DFT results

rVV10 predicts that delafossite cuprous aluminate (space group R3̄m) has a V/N of 10.4 Å3/atom. In the lab, it shows a volume of 10.04 Å³/atom (diffraction).

DFT (r2SCAN) predicts that tetragonal Y₄SeO₃F₄ (space group I4mm) has a V/N of 13.5 Å3/atom.

r2SCAN0 predicts that chalcopyrite copper indium diselenide (space group I4̄2d) has a V/N of 24.3 Å3/atom. Experimentally, CuInSe2 (I-42d) has a volume of 24.26 Å³/atom (diffraction).

DFT (r2SCAN) predicts that trigonal GaAl₂PSb₂ (space group P3m1) (+1.2% biaxial strain in the (0001) plane) has a V/N of 26.9 Å3/atom.

optB86b-vdW predicts that cubic NbLiCu₄ (space group F4̄3m) has a V/N of 13.3 Å3/atom.

PET-OMat-S+D3(BJ) (machine-learned potential) gives monoclinic LaAlS₂ (space group Pm) a V/N of 21.5 Å3/atom.

rev-vdW-DF2 predicts that rhombohedral Sb₂Se₂Te (space group R3̄m) (-2% uniaxial strain along [0001]) has a V/N of 28.6 Å3/atom. When unstrained Sb2Se2Te (R3m) is measured, the volume is 28.79 Å³/atom (diffraction).

DFT (r2SCAN) gives tetragonal Cs₂CaMgSb₂ (space group P4̄m2) a V/N of 40.0 Å3/atom.

r2SCAN+SOC predicts that HfIn2Sn (space group I-4m2) has a V/N of 22.4 Å3/atom.

OFR2 predicts that orthorhombic Y₂HfTi₃Ir₄ (space group C222) has a V/N of 19.5 Å3/atom.

MACE-MPA-0 (machine-learned potential) gives tetragonal MgAuCu₂ (space group I4/mmm) a V/N of 14.9 Å3/atom.

DFT (r2SCAN) predicts that tetragonal SrAuSn₃ (space group I4mm) has a V/N of 27.8 Å3/atom.

PET-OMat-S (machine-learned potential) gives hexagonal AgAuAl₂O₄ (space group P6̄m2) (+1% uniaxial strain along [0001]) a V/N of 11.5 Å3/atom.

PET-MAD-S 1.6 (machine-learned potential) predicts that trigonal InAl₂P₂As (space group P3m1) (+3% biaxial strain in the (10-10) plane) has a V/N of 23.9 Å3/atom.

MACE-MPA-0 (machine-learned potential) gives trigonal CdZn₂O₃ (space group P3m1) a V/N of 13.8 Å3/atom.

LDA+SOC gives tetragonal Li₂TlPO₄ (space group I4̄2m) a V/N of 11.8 Å3/atom.